DFT-HSE06 predicts that Cu2GaAlO4 (space group P2/c) has a calculated band gap of 2.95 eV. In experiments on CuAl0.5Ga0.5O2 (alloy, R-3m), the band gap is 2.84 eV (optical absorption).

r2SCAN+rVV10 predicts that Sc2W3O12 (space group No. 60) has a bulk elastic modulus of 28 GPa.

DFT-r2SCAN predicts that D019 MoRh3 has a volumetric mass density of 12.00 g/cc, a decomposition energy (negative if stable) of -45 meV per atom, a cohesive energy of the solid of 5.75 eV/atom and a DOS at the Fermi level of 0.84 per eV per atom.

DFT-r2SCAN gives CaCu3Rh4O12 (space group No. 204) a volumetric mass density of 6.87 g/cc, a decomposition energy (negative if stable) of 9 meV per atom, a cohesive energy of the solid of 4.61 eV/atom and a DOS at the Fermi level of 0.49 per eV per atom.

DFT-r2SCAN gives Sr3Ni2O6 (space group No. 167) (element: O) an E_f(V_O) at the surface of 1.81 eV.

DFT-r2SCAN predicts that NaNb8C6As4 (space group No. 10) has a volumetric mass density of 6.52 g/cc, a decomposition energy (negative if stable) of 95 meV per atom, a cohesive energy of the solid of 6.35 eV/atom and a DOS at the Fermi level of 0.42 per eV per atom.

DFT-r2SCAN gives the (1 1 0) surface of AuGaO2 (space group No. 131) a specific surface energy of 0.56 J/m^2.

DFT-r2SCAN predicts that the (0 0 1) surface of NbSi2 (space group No. 21) (slab: large) has a r²SCAN adsorption energy of F of -1.73 eV.

r2SCAN+rVV10 predicts that Ca3GeO4(O2) (space group Pnma) has a volume per atom of 13.5 A^3/atom.

DFT-r2SCAN gives N_i in LiSc3Al2 (space group No. 227) (remark: in a cell of 24 atoms) a N binding energy (one added atom) of 4.28 eV and a relaxation volume Ω_rel of an interstitial nitrogen atom of -3.1 Å^3.

r2SCAN+U gives Ca3FeAlSi3O12 (space group No. 206) a magnetic moment per atom of 0.00 μB per atom.

DFT-HSE06 gives Mg4InSbTe4 (space group No. 44) a calculated lowest direct bandgap of 2.17 eV, a volumetric mass density of 4.10 g/cc and a decomposition energy (negative if stable) of 48 meV per atom.